[r²SCAN] monoclinic AgBi3O6 (P2/m): volume = 15.3 Å³/atom
[HSE] LiSbO3 (Pnna): volume = 10.8 Å³/atom; vs observed: volume 10.78 Å³/atom (diffraction)
[HSE] orthorhombic gadolinium scandate: volume = 12.5 Å³/atom; vs observed: volume 12.47 Å³/atom (diffraction)
[r²SCAN] PrCu4Al (Cmmm): volume = 15.9 Å³/atom
[GGA-PBEsol] tetragonal ScNbGe (I4/mmm): volume = 18.3 Å³/atom
[r²SCAN] tetragonal Ta2W (I4/mmm), non-spin-polarized: volume = 17.2 Å³/atom
[GGA-PBEsol] rhombohedral Sn3Te4 (R-3m): volume = 30.7 Å³/atom
[r²SCAN] hexagonal UIr3B2 (P6/mmm): volume = 13.5 Å³/atom; vs observed: volume 13.24 Å³/atom (diffraction)